Simulation summary

r²SCAN run on monoclinic LuCOB [Cm], calculated at 300 K finished: κ_L (isotopically pure) = 2.1 W/m·K, phonon thermal conductivity κ_ph in grains of size 100 nm = 1.8 W/m·K, lattice thermal diffusivity (D_lat) = 0.86 mm²/s, mode-heat-capacity-weighted average anharmonic linewidth as a percentage of frequency = 3.8
r²SCAN run on monoclinic BaPt(PO4)2 [C2/m] finished: rms atomic displacement of barium per Cartesian direction at 0 K = 0.041 angstrom, rms atomic displacement of platinum per Cartesian direction at 0 K = 0.026 angstrom, rms atomic displacement of phosphorus per Cartesian direction at 0 K = 0.039 angstrom, rms atomic displacement of oxygen per Cartesian direction at 0 K = 0.058 angstrom
r²SCAN run on KFeIO6 [P312] finished: hull distance = 5 meV/atom
r²SCAN run on tetragonal Mg4Pd5Au [P4/mmm] finished: principal EFG component V_zz at the Au site = 1.66 ×10²¹ V/m², quadrupole asymmetry parameter for gold = 0.00, magnitude of e²qQ/h at the Au site = 22.0 MHz, highest-frequency Au NQR line = 11.0 MHz
r²SCAN with HSE06 band edges run on rhombohedral tricalcium tungstate [R-3], Ca interstitial (remark: further charges may be stable) finished: number of unpaired electrons per defect of charge 0 = 2
r²SCAN with spin–orbit coupling run on MnPdPt2 [I4/mmm] finished: orbital moment per Mn atom (M ∥ c) = 0.030 μB, orbital moment per Pd atom (M ∥ c) = -0.016 μB, Mn orbital moment for magnetization along the a axis = 0.039 μB
LAK run on ZrCl3 [P63/mcm] finished: volume = 27.0 Å³ per atom [measured: ZrCl3 (C2/m): volume = 40.84 Å³/atom (diffraction)]
r²SCAN+U run on triclinic Mn3AlO6 [P-1] finished: volume = 10.9 Å³ per atom
r²SCAN with spin–orbit coupling run on orthorhombic Bi3InO7 [C222_1] (remark: The undoped crystal's own electrons and holes change the coefficient by 10 μV/K or more up to 10¹⁹ per cm³ at 300 K, up to 10²⁰ at 600 K and up to 10²¹ at 900 K, and the second set's often at heavier doping and lower temperature too. Those values hang on the gap, and on giving electrons and holes the same relaxation time. r2SCAN usually makes a gap too narrow. HSE06 gives these bands a gap of 0.39 eV) finished: intrinsic S at T = 900 K (DOS scattering model) = 62 uV/K
r²SCAN run on Ti3Ir2Si3 [Cmcm] finished: principal EFG component V_zz at the Ir site = -4.83 ×10²¹ V/m², quadrupole asymmetry parameter for iridium = 0.71, magnitude of e²qQ/h at the Ir site = 95.3 MHz, highest-frequency Ir NQR line = 51.5 MHz
r²SCAN run on monoclinic La4InGe [C2/c] finished: principal EFG component V_zz at the In site = -6.24 ×10²¹ V/m², quadrupole asymmetry parameter for indium = 0.47, magnitude of e²qQ/h at the In site = 116 MHz, highest-frequency In NQR line = 19.0 MHz, principal EFG component V_zz at the Ge site = 12.6 ×10²¹ V/m², quadrupole asymmetry parameter for germanium = 0.11
r²SCAN with HSE06 band edges run on fischesserite Ag3AuSe2, Ag-site Mn, under the most favorable growth conditions for the defect (remark: further charges may be stable) finished: defect formation energy at the valence band maximum (q = +1) = -0.05 eV
r²SCAN with spin–orbit coupling run on cubic HfFeNiAl [F-43m] finished: MAE density = -0.94 MJ/m³, magnetic anisotropy energy (MAE) = -0.33 meV per magnetic atom
r²SCAN run on IrCu5 [C2/m] finished: principal EFG component V_zz at the Ir site = 4.96 ×10²¹ V/m², quadrupole asymmetry parameter for iridium = 0.39, magnitude of e²qQ/h at the Ir site = 97.8 MHz, highest-frequency Ir NQR line = 50.1 MHz
r²SCAN run on tetragonal Ti5CrMn4 [P4/mmm] finished: titanium 3d occupation number per atom = 2.9, occupied Ti 3d band centre relative to E_F = -1.75 eV, chromium 3d occupation number per atom = 5.0, occupied Cr 3d band centre relative to E_F = -2.36 eV, manganese 3d occupation number per atom = 5.9, occupied Mn 3d band centre relative to E_F = -1.71 eV
HSE06 run on monoclinic Tl3ErBi2S6 [C2/m] (remark: 4f levels left out) finished: theoretical band gap in the presence of spin-orbit coupling = 1.15 eV, theoretical minimum vertical band gap in the presence of SOC = 1.56 eV
r²SCAN run on RaPtAsO6 [P312] finished: spin-wave stiffness = 84 meV Å², exchange stiffness A = 0.25 pJ/m
r²SCAN with spin–orbit coupling run on hexagonal Mg7Mn [P-6m2] finished: orbital moment per Mn atom (M ∥ c) = 0.017 μB, Mn orbital moment for magnetization along the a axis = 0.014 μB
r²SCAN with spin–orbit coupling run on orthorhombic FeCoGaAl [Pmmm] finished: Co orbital moment for magnetization along the a axis = 0.049 μB, Ga orbital moment for magnetization along the a axis = 0.000 μB, orbital moment per Fe atom (M ∥ c) = 0.059 μB
HSE06 with spin–orbit coupling run on orthorhombic IrGa2 [Cmcm], holes finished: S (300 K, doping 1e+21 cm⁻³) = 0 uV/K
r²SCAN run on La2ScCu [P4mm] finished: principal EFG component V_zz at the Sc site = 2.44 ×10²¹ V/m², quadrupole asymmetry parameter for scandium = 0.00, magnitude of e²qQ/h at the Sc site = 13.0 MHz, highest-frequency Sc NQR line = 2.79 MHz, principal EFG component V_zz at the Cu site = -0.83 ×10²¹ V/m², quadrupole asymmetry parameter for copper = 0.00
r²SCAN with spin–orbit coupling run on monoclinic Bi3AsS6 [P2_1/m] (remark: The undoped crystal's own electrons and holes change the coefficient by 10 μV/K or more up to 10¹⁸ per cm³ at 600 K and up to 10²⁰ at 900 K, and the second set's often at heavier doping and lower temperature too. Those values, of which some even have their sign reversed, hang on the gap, and on giving electrons and holes the same relaxation time. r2SCAN usually makes a gap too narrow. HSE06 gives these bands a gap of 0.95 eV) finished: undoped conductivity σ divided by scattering time τ at 300 K = 3.4e-05 ×10¹⁸ per Ω m s
r²SCAN with spin–orbit coupling run on trigonal Bi4SiSe7 [P-3m1], holes (remark: The undoped crystal's own electrons and holes change the coefficient by 10 μV/K or more up to 10¹⁹ per cm³ at 300 K, up to 10²⁰ at 600 K and up to 10²¹ at 900 K, and the second set's often at heavier doping and lower temperature too. Those values, of which some even have their sign reversed, hang on the gap, and on giving electrons and holes the same relaxation time. r2SCAN usually makes a gap too narrow. HSE06 gives these bands a gap of 0.22 eV) finished: S (600 K, doping 1e+19 cm⁻³) = -34 uV/K
GW (G₀W₀@r²SCAN) run on tetragonal Cu2BeGeS4 [I-42m] finished: theoretical bandgap = 1.66 eV